Calculated properties

Ba2FeTaO6 [Fm-3m]; TPSS (remark: doubtful: it includes the strain energy of another functional's geometry); formation energy from the elements -2.5 eV/atom
Ce3ZrO8 [C2/c, no. 15], +3.6% biaxial strain in (010), no Poisson relaxation; DFT-PBEsol; mean distance to the closest neighbouring atom 2.194 Å; minimum first-shell distance around O 2.079 Å; maximum distance from O to its first-shell neighbors 2.917 Å
PtNiGe [I-4m2]; SevenNet-l3i5 (machine-learned potential); lowest zone-centre optic mode frequency (negative when imaginary) 92.59 1/cm
BiScO3 [R3c, no. 161]; DFT-PBE (remark: doubtful: it includes the strain energy of another functional's geometry); formation energy from the elements -2.2 eV/atom
HgSe [P3221, no. 154]; GW (G0W0@PBE); calculated minimum direct band gap 1.901 eV; vs lab value: HgSe (F-43m): band gap = 0.0 eV (zero-gap material)
WMoN2 [P-3m1], -1.5% biaxial strain in the (0001) plane, other dimensions held; PW91; density of states within about 0.2 eV of the Fermi energy 0.440 states/eV per atom; Fermi velocity averaged over the Fermi surface 7.381 10⁵ m/s
TaPtS4 [P2/m, no. 10]; PBE+D3(BJ); ρ 7.309 g/cm3; mean distance to the closest neighbouring atom 2.428 Å; a-axis length 5.480 Å; unit-cell parameter b 3.498 Å; cell length c 5.977 Å; cell angle beta (conventional cell) 90.51 degrees
Cs2PtC2 [P-3m1, no. 164], +3% axial strain in the [0001] direction; DFT-PBEsol (remark: without LO-TO splitting); highest optical phonon frequency at Γ 1723 1/cm; vs lab value: unstrained Cs2PtC2 (P-3m1): highest zone-centre phonon = 1835 cm⁻¹ (powder, Raman)
YTaO4 [P21]; DFT-HSE06; calculated minimum direct band gap 4.909 eV; vs lab value: YTaO4 (C2/c): optical gap = 5.0 eV (single crystal, absorption edge from Tauc plots of polarized transmittance)
AgLiCaS2 [I-4m2, no. 119]; DFT-PBEsol; calculated Eg 0.7 eV
alpha-quartz SiO2 [P3121, no. 152], biaxial ε∥ = -1%, (0001) plane; PET-OMat-S (machine-learned potential); lowest zone-centre optic mode frequency (negative when imaginary) 122.6 1/cm
hcp Mg [P63/mmc], +2% biaxial strain in the (0001) plane; PW91; density of states within about 0.2 eV of the Fermi energy 0.426 states/eV per atom; Fermi velocity averaged over the Fermi surface 10.05 10⁵ m/s; energy difference ΔE with respect to the unstrained lattice 3.587 meV per atom; ⟨σ∥⟩ (tension positive) 1.348 GPa
W2MoReSe8 [Pmm2, no. 25]; rev-vdW-DF2; cell volume per atom 20 Å³ per atom
cotunnite HfO2 [Pnma, no. 62], biaxial ε∥ = -0.75%, (100) plane; DFT-PBE; energy difference ΔE with respect to the unstrained lattice 1.351 meV per atom; ⟨σ∥⟩ (tension positive) -2.798 GPa
LuGa3O6 [Cm]; DFT-r2SCAN (remark: doubtful: it includes the strain energy of another functional's geometry); formation energy from the elements -2.5 eV/atom
Hf4ZrSe9Te [P3m1]; PBE+rVV10L (remark: doubtful: it includes the strain energy of another functional's geometry); formation energy from the elements -1.3 eV/atom
ZrO2 [P42/nmc, no. 137], +1.6% strain along the [100] axis, no transverse cell relaxation; GW (G0W0@LDA); calculated minimum direct band gap 5.731 eV; vs lab value: ZrO2 (tetragonal, P42/nmc): smallest direct gap = 5.87 eV (film, nanostructure, 5 nm layers in Al2O3 nanolaminate, Al2O3 absorption subtracted, optical transmission and reflection)
PbCdF4 [R-3m, no. 166]; DFT-PBE; static dielectric constant 18
MgZnSe2 [Cm, no. 8]; DFT-r2SCAN; effective mass of electrons 0.18 m0
Au2BiScO4 [P-3m1, no. 164], biaxial ε∥ = -0.75%, (0001) plane; DFT-r2SCAN; cell volume per atom 16 Å³ per atom
Hf2S3Se, 2D sheet; DFT-PBE; calculated minimum direct band gap 0.874 eV
SnGe3Se4 [Pm, no. 6], +2% strain along the [100] axis, no transverse cell relaxation; DFT-r2SCAN (remark: doubtful); effective mass of electrons 0.24 m0
parascandolaite (KMgF3), +3% strain along the [110] axis, no transverse cell relaxation; DFT-PBEsol (remark: without LO-TO splitting); highest optical phonon frequency at Γ 466 1/cm; vs lab value: unstrained KMgF3 (cubic perovskite, Pm-3m): highest zone-centre phonon = 498 cm⁻¹ (highest of three infrared-active f1u modes, infrared absorption)
t-Te, biaxial ε∥ = +0.8%, (0001) plane; PBE+D3(BJ) (remark: without LO-TO splitting); highest optical phonon frequency at Γ 128 1/cm; vs lab value: unstrained Te (crystalline tellurium (helical chains), P3121): highest zone-centre phonon = 144 cm⁻¹ (Raman spectroscopy)